First-principles data

| Formula | Space group | Case | Method | Mean atomic volume [A^3/atom] | experimental value |
|---|---|---|---|---|---|
| NiRhTa$_2$ | Pmm2 | 1/1 SL | HSE06 | 15 | - |
| CdMgSeTe | P4/mmm | 1/1 SL | SCAN | 24 | - |
| GeLaTi | P4/nmm | - | PBEsol | 22 | - |
| Al$_2$InPSb$_2$ | Imm2 | - | r2SCAN | 28 | - |
| Ag$_8$Bi$_2$InSb | P-4m2 | 1/1 SL | r2SCAN | 21 | - |
| TaCo2 | Cmmm | - | r2SCAN | 12 | TaCo2 (Fd-3m): volume = 12.59 Å³/atom (diffraction) |
| anatase O$_2$Ti | I4$_1$/amd | - | SCAN+rVV10 | 11 | volume = 11.37 Å³/atom (298 K, diffraction) |
| SrNiPtGe | P2/m | 1 + 1 superlattice | PBEsol | 20 | - |
| O$_4$TiZr | P2$_1$/m | 4/4 SL | PBEsol | 13 | - |
| alpha-Pt$_2$Si | - | - | PET-OMat-S (machine-learned potential) | 16 | volume = 15.49 Å³/atom (diffraction) |
| InMgPt$_2$ | P4/mmm | - | r2SCAN | 17 | - |
| Ga$_2$InP$_2$Sb | Imm2 | - | PET-MAD-S 1.6 (machine-learned potential) | 24 | - |
| Cu$_4$Pd$_3$Pt$_3$ | P2/m | 1/1 SL | HISS | 14 | - |
| Al6BiSbTe4 | P4/nmm | 2 + 2 superlattice | r2SCAN | 25 | - |
| chalcopyrite As$_2$SiZn | I-42d | - | r2SCAN | 21 | - |
| Li$_2$SiTe$_3$ | Imm2 | - | PET-OMAD-S+D3(BJ) (machine-learned potential) | 27 | - |